Simulation summary

formula & space group & system & method & remark & mean atomic volume [Å^3/atom] & expt. \\
\hline
cubic CsLi3Br4 & Pm-3m, #221 & - & DFT (PBEsol) & - & 31.1 & - \\
tetragonal SrAu2GaSn & I-4m2, #119 & - & PET-MAD-S 1.6 (machine-learned potential) & - & 23.6 & - \\
tetragonal SnGe7 & I-42m, #121 & - & HSE06 hybrid DFT & - & 24.3 & - \\
ZnScGaSe3Te & P1 & - & PBEsol+U & - & 26.9 & - \\
orthorhombic GaAl3N3P & Amm2, #38 & 15 GPa & r2SCAN meta-GGA & - & 11.7 & - \\
rhombohedral PdPt2Bi2 & R-3m, #166 & - & r²SCAN+SOC & - & 21.4 & - \\
hexagonal LaAgSb & P-6m2, #187 & - & r2SCAN meta-GGA & - & 27.3 & - \\
monoclinic KInS & P21/m, #11 & (001) biaxial strain, ε = +3% & OFR2 & - & 30.1 & - \\
tetragonal lanthanum orthovanadate & - & - & TM & - & 15.2 & LaVO4 (P21/c): volume = 13.91 Å³/atom (diffraction) \\
trigonal CaMn2P2 & P-3m1, #164 & - & HSE06 hybrid DFT & doubtful & 21.1 & - \\
monoclinic Ba2Mg2Te3Se & Pm, #6 & - & PBEsol+D3(BJ) & - & 29.8 & - \\
orthorhombic Ba2PtO4 & Pbam, #55 & - & HSE12 & - & 15.9 & - \\
trigonal InGa2Al3Sb6 & P3m1, #156 & (11-20) biaxial strain, ε = -1% & AM05 & - & 29.7 & - \\
orthorhombic AlInSbBi & Pmm2, #25 & - & r²SCAN+SOC & - & 33.7 & - \\
trigonal ZrSn2S5Se & P3m1, #156 & - & sX-LDA & - & 22.8 & - \\
tetragonal YZn2Ga2 & I4/mmm, #139 & 3 GPa & vdW-DF3-opt2 & - & 17.2 & - \\
cubic Ba3Sr & Fm-3m, #225 & - & AM05 & - & 58.7 & - \\
rhombohedral PdAgN2 & R-3m, #166 & - & DFT (PBEsol) & - & 12.3 & - \\
rhombohedral SnGe4 & R3m, #160 & 1.5 GPa & GFN1-xTB (tight binding) & - & 25.3 & - \\
orthorhombic GaBNP & Pmc21, #26 & - & PET-OMAD-S (machine-learned potential) & - & 11.7 & - \\
tetragonal lutetium monotelluride & P4/nmm, #129 & - & HISS & - & 27.1 & LuTe (Fm-3m): volume = 26.48 Å³/atom (diffraction) \\
CaBaSe2 & R-3m & - & PET-OMat-S+D3(BJ) (machine-learned potential) & - & 30.4 & - \\
cubic TaFeIrAl & F-43m, #216 & - & DFT (PBEsol) & - & 13.9 & - \\
monoclinic TaNbPt2Au8 & C2/m, #12 & - & r2SCAN meta-GGA & - & 17.1 & - \\
rhombohedral MgB2GeO6 & R-3, #148 & (11-20) biaxial strain, ε = +3% & r²SCAN+rVV10 & - & 9.0 & - \\
tetragonal magnesium boronitride & P4/mmm, #123 & uniaxial strain ε = +1.2% along [001] & r2SCAN meta-GGA & - & 10.7 & unstrained Mg3BN3 (P63/mmc): volume = 12.46 Å³/atom (diffraction) \\
W5TaAl2 & P-4m2 & - & PET-OMAD-S (machine-learned potential) & - & 15.5 & - \\
orthorhombic ScAl3N4 & Amm2, #38 & uniaxial strain ε = -0.8% along [010] & r2SCAN meta-GGA & - & 11.4 & - \\
TaAs & I41md & - & SevenNet-0+D3(BJ) (machine-learned potential) & - & 17.1 & - \\
monoclinic La4AlGa3 & Cm, #8 & (001) biaxial strain, ε = -1% & DFT (PBEsol) & - & 26.5 & - \\
monoclinic zirconium disilicide & P21/m, #11 & - & HSE06 hybrid DFT & - & 16.5 & ZrSi2 (Cmcm): volume = 16.79 Å³/atom (diffraction) \\
monoclinic MgCu2GeTeSe3 & Cm, #8 & - & DFT (PBEsol) & - & 23.6 & - \\